Calculated properties

A 2D slab of WMoS4 in C2/m, monoclinic (3-layer slab) was studied in PBE+D3(BJ), where its electron affinity equals 4.2 eV.
A sheet of Sc2Sb2Se3Te3 was studied in GGA-PBEsol (remark: doubtful), where its electron affinity equals 4.7 eV.
Within PBE+D3(BJ), a sheet of ZrNCl in R-3m (1 layer) is found to have an electron affinity of 4.7 eV.
A neutral Ir vacancy (V_Ir) (site 2 of 2) in a sheet of NbIr2BiS8 (calculated in a cell of 36 atoms) was studied in r2SCAN meta-GGA, where its electron affinity equals 5.7 eV.
Within rev-vdW-DF2, a 2D slab of 1T-PtSe2 (3-layer slab) is found to have an electron affinity of 4.9 eV.
Within HSE06@PBE, B3 ZnO(110) (thickness t = 8.2 Å) is found to have an electron affinity of 4.7 eV. Measurements on ZnO (P63mc) find an electron affinity of 4.17 eV (conduction band minimum relative to vacuum).
A 2D slab of Sb4Se3Te3 in C2/m, monoclinic (2-layer slab) was studied in HSE06 hybrid DFT, where its electron affinity equals 4.6 eV.
A 2D slab of InS was studied in HSE06+D3(BJ), where its electron affinity equals 4.0 eV.
Within DFT-LDA, a 2D slab of BiSbS3 in R3m, rhombohedral (2-layer slab) (remark: doubtful) is found to have an electron affinity of 5.6 eV.
Within GGA-PBE, Si3CGe2(100) in Imm2, orthorhombic (thickness t = 3.6 Å) is found to have an electron affinity of 4.2 eV.
Within PW91, BaPSe3(010) in P2_1/c, monoclinic (thickness t = 8.1 Å) is found to have an electron affinity of 4.3 eV.
Within rev-vdW-DF2, a 2D slab of alpha-GeSe in Pnma, orthorhombic (4-layer slab) is found to have an electron affinity of 3.9 eV. In experiments on GeSe (Pnma), the electron affinity is 4.27 eV (ionisation energy less the band gap).
anti-Ruddlesden–Popper Ca4As2O(100) in I4/mmm, tetragonal (thickness t = 11.2 Å) was studied in r2SCAN+rVV10, where its electron affinity equals 2.8 eV.
The (11-20) surface of InGaPAs in P3m1 (8.1 Å film) was studied in HSE06+D3(BJ), where its electron affinity equals 3.5 eV.
Within PBE+D3(BJ), a sheet of Cu2WS4 in P-42m (4 layers) is found to have an electron affinity of 4.3 eV.
Within DFT-LDA, the (11-20) surface of Y2ScInN4 in R3m (5.0 Å film) is found to have an electron affinity of 2.9 eV.
Within PBE+D3(BJ), a sheet of 10H-PbI2 in P3m1 (2 layers) is found to have an electron affinity of 3.8 eV.
Within GGA-PBEsol, a (11-20)-oriented slab of AlBN2 (parent-cubic {110} orientation, thickness of about 8 Å, with replacement of the outermost aluminum by arsenic) is found to have an electron affinity of 3.3 eV.
TiMgO3(001) in C2/m, monoclinic (thickness t = 12.7 Å) was studied in GGA-PBEsol, where its electron affinity equals 3.7 eV.
The (10-10) surface of cinnabar CdTe in P3121 (9.1 Å film) was studied in HSE06@PBE, where its electron affinity equals 4.0 eV. Measurements on CdTe (F-43m) find an electron affinity of 4.28 eV.
Within GGA-PBEsol, wurtzite BN(10-10) (thickness t = 4.4 Å) is found to have an electron affinity of 1.2 eV. When BN (cubic, F-43m) is measured, the electron affinity is -0.3 eV.
Within GGA-PBE, the (100) surface of alpha-cristobalite SiO2 in P43212 (7.6 Å film) is found to have an electron affinity of 2.5 eV. As measured, SiO2 (amorphous) has an electron affinity of 0.9 eV (300 K, approximate).
Within HSE06@PBE, a 2D slab of MoWO6 in Pm, monoclinic (2-layer slab) (remark: doubtful) is found to have an electron affinity of 7.7 eV.
Within GGA-PBE, Al2In3P5(11-20) in R3m, rhombohedral (thickness t = 8.2 Å) is found to have an electron affinity of 4.0 eV.
Within PBE+D3(BJ)+SOC, zinc-blende MgSe(110) in F-43m, cubic (thickness t = 6.3 Å) is found to have an electron affinity of 3.3 eV.
Within GGA-PBEsol, antifluorite Na2Se(110) (thickness t = 19.3 Å) is found to have an electron affinity of 2.7 eV.
Within GGA-PBEsol, HfOS(001) in P2_13, cubic (thickness t = 8.4 Å) is found to have an electron affinity of 3.0 eV.
Al3In2AsSb4(11-20) in R3m, rhombohedral (thickness t = 8.9 Å) was studied in GGA-PBE, where its electron affinity equals 4.0 eV.
The (100) surface of LiSr2ReO6 in I4/m (8.3 Å film) was studied in GGA-PBEsol, where its electron affinity equals 4.9 eV.
Within PBE+D3(BJ), BiLi3(0001) in P6_3/mmc, hexagonal (thickness t = 12.8 Å) is found to have an electron affinity of 2.0 eV.
Within GGA-PBEsol, As substituting for P in a sheet of PbPTe3 (1 in 6) is found to have an electron affinity of 4.2 eV.
The (010) surface of SnGeO4 in Cmmm (9.8 Å film) was studied in LAK, where its electron affinity equals 6.0 eV.